Calculated properties

| formula | space group | system | experimental value | theory | result |
|---|---|---|---|---|---|
| bcc elemental potassium | - | - | volume = 71.77 Å³/atom (66 K, diffraction) | revPBE+D3 | average volume per atom 72.1 Å^3/atom |
| seifertite (silicon(IV) oxide) | No. 60 | neutral vacancy on the O sublattice, 24 atoms per supercell | undoped SiO2 (hexagonal, P3121): band gap = 8.9 eV (direct) | mBJ | calculated widest DOS gap near the Fermi level E$_{F}$ 3.990 eV; calculated HOMO-LUMO energy gap ΔE$_{HL}$ 3.990 eV |
| tetragonal tin(II) oxide | - | Sb incorporated on the Sn sublattice, 25% Sb substitution | - | r²SCAN+rVV10 | average DOS within approximately ±0.4 eV of the Fermi level 0.200 states/eV per atom |
| FeRh | - | (110) film, about 11 Å thick, with In for the outermost Fe | - | PBEsol | magnetic moment 1.31 μ_B/atom |
| orthorhombic ZrCs$_{2}$PAs(100) | No. 71 | film 10.4 angstroms in thickness | - | PBE | average DOS within approximately ±0.2 eV of the Fermi level 0.868 states/eV per atom |
| AlSb | F-43m | (110) surface, 6.5 Å film | electron affinity = 3.6 eV ((110) face, photoelectric threshold minus the band gap) | r2SCAN | electron affinity (EA) 4.87 eV |
| tetragonal ZrSiO$_{4}$ (zirconium(IV) silicate) | No. 119 | (100) face, film 5.6 angstroms in thickness | - | PBE | electron affinity (EA) 2.89 eV |
| hexagonal CuScSi(10$\bar{1}$0) | No. 189 | film 16.4 angstroms in thickness | - | PW91 | WF 2.83 eV |
| hexagonal Al$_{5}$W(10$\bar{1}$0) | No. 182 | film 4.3 angstroms in thickness | - | PBE | average DOS within approximately ±0.2 eV of the Fermi level 0.703 states/eV per atom |
| cubic W$_{4}$TaY | No. 216 | - | - | PBEsol | heat of formation 0.10 eV/atom |
| cubic Al$_{3}$BN$_{4}$ | No. 215 | - | - | MACE-MPA-0 (machine-learned potential) | heat of formation -1.18 eV/atom |
| tetragonal Bi$_{2}$O$_{2}$Te (bismuth oxytelluride) | No. 139 | (101) face, film 11.3 angstroms in thickness | - | PBE+D3(BJ) | surface energy per unit area 0.79 J m⁻² |
| hexagonal Ga$_{2}$InAu$_{2}$ | No. 194 | - | - | r2SCAN | heat of formation -0.27 eV/atom |
| CaPd3O4 | Pm-3n | F substituting for O, 1 in 16 | - | PBEsol | average DOS within approximately ±0.4 eV of the Fermi level 0.225 states/eV per atom |
| rhombohedral Al$_{3}$BiO$_{6}$ | No. 146 | Sn incorporated on the Bi sublattice, site fraction 1/4 | - | HSE06@PBE | calculated widest DOS gap near the Fermi level E$_{F}$ 1.708 eV; calculated HOMO-LUMO energy gap ΔE$_{HL}$ 1.179 eV; total spin magnetic moment of the cell 1 Bohr magnetons; maximum site-projected spin moment 0.264 Bohr magnetons |
| Li4Mg3Cd | R-3m | In substituting for Mg (8-fold site), 1 in 12 | - | PBEsol | average DOS within approximately ±0.4 eV of the Fermi level 0.364 states/eV per atom |